r2SCAN run on LuPt2Sn (P63/mmc) finished: volume = 19.5 Å^3/atom
r2SCAN run on Li₅MnN₄ (P-42m) finished: volume = 9.3 Å^3/atom
r2SCAN+rVV10 run on BaBi₂O₆ (P-31m) finished: volumetric mass density = 6.98 g/cm^3, energy above the convex hull of competing phases = 8 meV atom⁻¹, E_coh per atom = 4.26 eV/atom
HSE06 run on RbGaH₂ (I4₁/amd) finished: calculated energy band gap = 0.93 eV
r2SCAN run on Cr₂V₃Se₆ (P-31m) finished: formation energy per atom = -0.93 eV/atom
r2SCAN+U run on Sr6Mn5Re6O32 (R-3) finished: volumetric mass density = 5.82 g/cm^3, energy above the convex hull of competing phases = 41 meV atom⁻¹
r2SCAN run on Ba₃FeIrO₇ (I4mm) finished: volumetric mass density = 7.49 g/cm^3, E_coh per atom = 5.31 eV/atom, density of states at the Fermi level = 0.274 per eV per atom
HSE06 run on NaLiSiO₃ (Cc) finished: magnetization M = 0.00 μ_B/atom
r2SCAN+U run on SrFe₂Si₂O₈ (P-3) finished: magnetization M = 0.00 μ_B/atom
r2SCAN+rVV10 run on LiYbSb (Pnma) finished: formation energy per atom = -1.06 eV/atom
r2SCAN run on CsMnCl₃ (R-3m) finished: formation energy per atom = -1.96 eV/atom; vs experiment: formation enthalpy -228.8 kcal/mol (CsMnCl3-I, rhombohedral, 298 K, solution calorimetry)
r2SCAN+U run on CrV(PO₄)₂F₂ (P-1) finished: volumetric mass density = 3.36 g/cm^3, energy above the convex hull of competing phases = 49 meV atom⁻¹
r2SCAN+D4 run on Sb₂O₃ (Cmc2₁) finished: volume = 17.5 Å^3/atom; vs experiment: Sb2O3 (Fd-3m): volume 17.34 Å³/atom (diffraction)
r2SCAN+U run on CrAs₂O₇ (P2₁/c) finished: relative volume change on filling with lithium = 7.8 %, average Li intercalation voltage = 4.58 V, avg. E_bind of interstitial Li = 4.58 eV/atom, inserted Li per f.u. = 1, ΔE vs. competing phases (Li-filled host) = 26 meV atom⁻¹
r2SCAN run on ScTi₂Se₄ (Cmmm) finished: volumetric mass density = 5.07 g/cm^3, E_coh per atom = 4.84 eV/atom, density of states at the Fermi level = 0.345 per eV per atom
r2SCAN run on Ga3Al2As5 (I-4m2) finished: volumetric mass density = 4.64 g/cm^3, energy above the convex hull of competing phases = 1 meV atom⁻¹, E_coh per atom = 3.53 eV/atom